Calculated properties

DFT (r2SCAN) gives Zr2TaRu5B2 (P4/mbm) a formation energy of -0.7 eV per atom.
DFT (r2SCAN) predicts that Ga4TiO8 (C2/m) has a formation energy of -2.4 eV per atom.
DFT (PBEsol) predicts that Zr₄C₃ (C2/m, #12) has a formation energy of -0.8 eV per atom.
rev-vdW-DF2 predicts that PbSi₁₅F₆₄ (P4̄3m, #215) has a formation energy of -3.1 eV per atom.
DFT (r2SCAN) gives AgMgLa (P6̄2m, #189) a formation energy of -0.3 eV per atom.
r²SCAN+rVV10 gives Ruddlesden-Popper Ba2SnO4 (I4/mmm) a formation energy of -2.7 eV per atom.
hybrid DFT (HSE06) predicts that TiCrSbO₆ (P4₂nm, #102) has a formation energy of -2.3 eV per atom.
DFT (r2SCAN) gives AuLaO₃ (C2/m, #12) a formation energy of -2.1 eV per atom.
hybrid DFT (HSE06) gives V₂CuO₆ (P1̄, #2) a formation energy of -2.0 eV per atom.
DFT (r2SCAN) gives ordered Cd₀.₅Zn₀.₅Te (I4̄2d, #122) a formation energy of -0.6 eV per atom.
optB86b-vdW predicts that Ge₇RuF₃₂ (I4̄3m, #217) has a formation energy of -2.3 eV per atom.
DFT (r2SCAN) gives PdZrSb (Pnma, #62) a formation energy of -0.8 eV per atom.
r²SCAN+rVV10 predicts that GeI₂ (R3̄m, #166) has a formation energy of -0.3 eV per atom. Measurements on GeI2 (P-3m1) find a formation enthalpy of -88.002 kJ/mol (298 K).
DFT (r2SCAN) gives alpha-ZrSb₂ a formation energy of -0.6 eV per atom.
r²SCAN+rVV10 gives hexagonal HfB₂ (spin polarisation off) a formation energy of -1.1 eV per atom. As measured, HfB2 (P6/mmm) has a formation enthalpy of -328.5 kJ/mol (298 K, fluorine bomb calorimetry).
r²SCAN+rVV10 gives Ga₂Sr₃As₄ (C2/c, #15) a formation energy of -1.1 eV per atom.